At the r²SCAN level, monoclinic BaRh2Si2 [P21/c] shows a mass density of 6.49 g/cm^3, an energy above the lowest-energy combination of other phases of -111 meV per atom, a cohesion energy of 5.41 eV per atom and a DOS at EF of 0.32 per eV per atom. According to r²SCAN, tetragonal CrHf7Zr8O32 [I-42m] (remark: the magnetic order is undecided) has a largest site-resolved magnetic moment of 1.58 μB, a magnetisation μ0M of 0.04 T and a magnetic energy difference ΔE = E_other − EFM (lowest-energy other order) of 0.0 meV per magnetic atom. According to r2SCAN+U, scaled to measurement, monoclinic Ca2Sn3O8 [C2/m] has a Mn²⁺ emission energy (r2SCAN+U) of 2.02 eV. According to HSE06, Ca2AlSnSi2O9F [P1] has a calculated min. direct gap of 5.75 eV. At the r²SCAN level, the (041) surface of ThGe2 [Cmmm] shows a γ_surf of 1.12 J/m². At the r²SCAN level, cubic AgBC4N4 [P-43m] shows a calculated min. direct gap of 4.71 eV and a calculated band gap with SOC of 4.47 eV. According to r²SCAN, Ba3IrIn [Pnma] has a ΔEf of -0.29 eV per atom. According to r²SCAN, rhombohedral CdAlAsTe [R3m] has a ΔEf of -0.47 eV per atom. According to the study of a defect in DD-RSH-CAM (with r2SCAN's lattice and size correction), Be in an interstitial position in tetragonal Zn5Al2S8 [I-4m2] has a donor level below the CBM (DD-RSH-CAM) of 0.51 eV and a DD-RSH-CAM depth of the defect's deepest level from the nearer band edge of 0.51 eV. At the r2SCAN+D4 level, orthorhombic ordered Bi2Se1.5S1.5 [Pmc21] shows a ΔEf of -0.43 eV per atom. According to r2SCAN+rVV10, the rhombohedral Th3Pd4(02-21) surface [R-3] has a γ_surf of 1.61 J/m². At the HSE06 with spin-orbit coupling where it matters, at 300 K level, monoclinic Mg3Al2N4 [C2/c] shows an electron density-of-states effective mass (HSE06) of 0.29 m₀. According to r2SCAN+rVV10, the monoclinic Hg2InBi5(021) surface [Cm] (remark: perhaps lowered by a distortion) has a γ_surf of 0.41 J/m². According to HSE06+D3, trigonal CaZn2N2 [P-3m1] has a calculated min. direct gap of 2.09 eV, a mass density of 5.57 g/cm^3 and an energy above the lowest-energy combination of other phases of -116 meV per atom. In the lab, it shows a band gap of 1.92 eV (trigonal, isostructural to CaMg2N2, ceramic, 300 K, photoluminescence). According to r2SCAN+U, tetragonal GaMoO4 [I41md] has a ΔEf of -2.03 eV per atom. At the r²SCAN level, tetragonal SrMn4O8 [I4/m] shows a modulus of rigidity (G) of 52 GPa and a Young's modulus E of 142 GPa. According to r²SCAN, orthorhombic KVMoO6 [Pnma] has a lowest energy change on exchanging the positions of two dissimilar atoms of 0.08 eV. According to DD-r2SCANH with spin-orbit coupling, monoclinic Cs3LaF6 [P21/c] has a calculated energy gap of 10.91 eV. At the r²SCAN level, orthorhombic Ce4Ni3Pt [Pmm2] shows a modulus of rigidity (G) of 13 GPa and a Young's modulus E of 36 GPa. According to r²SCAN, CaNiGa4 [Cmcm] has a volume of 17.1 Å3/atom. According to r²SCAN, BaGe3 [P63/mmc] has a K0 of 36 GPa. At the the study of a defect (r2SCAN+rVV10, against HSE06's band edges) level, Bi on Se's site in HgZn2Se3 [Cc] shows a defect formation energy E_f (EF at midgap, most favorable chemical potentials) of 2.50 eV and a formation energy of the defect on its preferred site (Fermi level at midgap, most favourable chemical potentials) of 2.50 eV. According to r²SCAN, hexagonal Sc5Pb3 [P63/mcm] (nonmagnetic calculation) has a ΔEf of -0.60 eV per atom. In experiments on Sc5Pb3 (P63/mcm), the formation enthalpy is -490 kJ/mol (give or take 0.03, by direct synthesis calorimetry). According to r²SCAN, Zr4C3 [C2/m] has a volume of 14.9 Å3/atom.